We ran PET-OMat-S (machine-learned potential) on AgLaO2 in R-3m and found that its volume is 20 Å³ per atom.
When HfNbO4 in P-4m2 is calculated with PBEsol, the density is 8.778 g/cm³, the mean distance to the nearest neighbour is 2.055 Å, the lattice constant a is 3.548 Å, the lattice constant c is 5.039 Å and the mean distance from the Nb site to its 4 nearest neighbours is 2.041 Å.
We ran PBE on a two-dimensional crystal of GeF₄ (remark: doubtful) and found that its hole mass (harmonic mean over directions) is 6.223 m_e.
When W₂SeTe₃ in P6̄m2, #187 (ordered P3m1 structure with 15% unlike-atom pairs) is calculated with LDA, the mean electron mass is 0.45 electron masses.
We ran HSE06@PBE on Al3B5N8 in Cm (+2% uniaxial strain along [100]) and found that its calculated smallest direct gap is 4.729 eV.
When NbTaC in P3m1, #156 (-3% [0001] uniaxial strain) is calculated with PBE, the density of states within about 0.4 eV of the Fermi level is 0.406 states/eV per atom, the energy relative to the unstrained cell is 16.94 meV/atom and the uniaxial stress, positive in tension is -12.62 GPa.
We ran r2SCAN on NiIrSi in F4̄3m, #216 (constrained to the CoNiSi lattice) and found that its density of states at the Fermi level is 0.655 states/eV per atom and its mean Fermi velocity is 4.214 10⁵ m/s.
When LuOs2Si2 in I4/mmm (+3% biaxial strain in the (100) plane) is calculated with r2SCAN, the lattice constant c is 9.753 Å, the density is 12.02 g/cm³, the mean distance to the nearest neighbour is 2.524 Å, the shortest distance from Si to its first shell of neighbours is 2.373 Å, the longest distance from Si to its first shell of neighbours is 2.504 Å and the strain normal to the (100) plane is -2.513 %. When unstrained LuOs2Si2 (I4/mmm) is measured, a = 4.12, c = 9.573 Å.
When MnCuSb in I4̄m2, #119 (-2% [001] uniaxial strain) is calculated with PBE, the net moment is 0.0 μB per atom.
We ran PBEsol on ScCsCl₄ in P4₂/nmc, #137 (under biaxial strain of -1% in the (001) plane) and found that its hole mass (harmonic mean over directions) is 1.960 m_e.
We ran PBE on LiCaGaAs2 in P3m1 (-3.6% biaxial strain in the (0001) plane) and found that its volume is 21 Å³ per atom.
We ran PBE+D3(BJ) on TiZrS₂Se₂ in P3̄m1, #164 (remark: doubtful) and found that its density of states within about 0.2 eV of the Fermi level is 0.236 states/eV per atom.
We ran r2SCAN+rVV10 on ZnNa₆Ge₂ in C2/m, #12 and found that its density of states within about 0.2 eV of the Fermi level is 0.045 states/eV per atom.
When a two-dimensional crystal of W₃MoSe₆Te₂ (uniaxial strain of +2% in the sheet plane, transverse to the shortest primitive vector, no Poisson relaxation) is calculated with PBE, the calculated band gap is 1.4 eV.
We ran PBE+U on HgV₇O₁₂ in C2/m, #12 and found that its net moment is 0.0 μB per atom.
When Sr3Ru2O7 in I4/mmm (-2.25% uniaxial strain along [110], other dimensions held) is calculated with PBE, the density of states within about 0.4 eV of the Fermi level is 0.422 states/eV per atom, the spin polarisation near the Fermi level is -22.57 %, the largest spin moment on one atom is 1.288 μB, the energy relative to the unstrained cell is 5.533 meV/atom and the uniaxial stress, positive in tension is -5.149 GPa.
When Nb₃TiCN₃ in P4/mmm, #123 is calculated with r2SCAN, the volume is 11 Å³ per atom.
When Zr₃HfS₈ in P4̄m2, #115 is calculated with MACE-MPA-0 (machine-learned potential), the lowest optical phonon at the zone centre (negative if imaginary) is -36.02 cm⁻¹.
When GaAl3Sb2As2 in Pm (+2% uniaxial strain along [010], other dimensions held) is calculated with HSE06@PBE, the calculated band gap is 0.9 eV.
We ran HSE06@PBE on MgBaTe₂O₇ in Ama2, #40 (-1.5% [100] uniaxial strain) and found that its calculated smallest direct gap is 3.866 eV.
When a two-dimensional crystal of SnZrHfS₆ (strained +2.4% along both in-plane axes) is calculated with HSE06, the calculated band gap is 1.6 eV.
We ran PET-OMAD-S+D3(BJ) (machine-learned potential) on SiS2-type BeCl₂ and found that its energy of formation is -1.5 eV per atom. Experiment gives BeCl2 (Ibam) a formation enthalpy of -490.8 kJ/mol (orthorhombic, 298 K).
When Ga5P3As2 in R3m is calculated with PET-OMat-S (machine-learned potential), the volume is 22 Å³ per atom.
When SnSi4C5 in R3m is calculated with GFN1-xTB (tight binding) (remark: without LO-TO splitting), the top optical phonon is 876 cm⁻¹.